Computed values

HSEsol run on cubic double perovskite cesium silver indium bromide finished: calculated bandgap energy = 1.2 eV; vs observed: optical gap = 2.36 eV (powder, diffuse reflectance)
DFT-HSE06 run on HfSi2O6 (C2/c) finished: calculated bandgap energy = 7.4 eV
r2SCAN+rVV10 run on WFeBi2 (P3m1) finished: calculated bandgap energy = 0.0 eV
DFT-r2SCAN run on Ti2SiN4 (Pnma) finished: calculated bandgap energy = 1.4 eV
DFT-r2SCAN run on Nb2BN (Cmcm) finished: calculated bandgap energy = 0.0 eV
DFT-r2SCAN run on Mn4Si3 (R-3) finished: calculated bandgap energy = 0.0 eV
DFT-r2SCAN run on Zr2GeO6 (Pbcn) finished: calculated bandgap energy = 4.5 eV
DFT-r2SCAN run on TiRuO4 (Cmmm) finished: calculated bandgap energy = 0.0 eV
DFT-HSE06 run on K4CdP2 (R-3m) finished: calculated bandgap energy = 1.5 eV
DFT-r2SCAN run on CuZr2O5 (Cmmm) finished: calculated bandgap energy = 1.4 eV
r2SCAN+U run on LuCuO3 (C2/m) finished: calculated bandgap energy = 0.0 eV
DFT-HSE06 run on LaNdAcMnPO3Te (P4/nmm) (remark: 4f levels left out) finished: calculated bandgap energy = 1.7 eV
DFT-r2SCAN run on GeV2O7 (C2/c) finished: calculated bandgap energy = 1.8 eV
DFT-HSE06 run on MgAlBO4 (Pnma) finished: calculated bandgap energy = 8.3 eV
DFT-r2SCAN run on Ca3LaGaSb4 (Immm) finished: calculated bandgap energy = 0.0 eV
DFT-HSE06 run on In6As10O23 (Cm) finished: calculated bandgap energy = 2.4 eV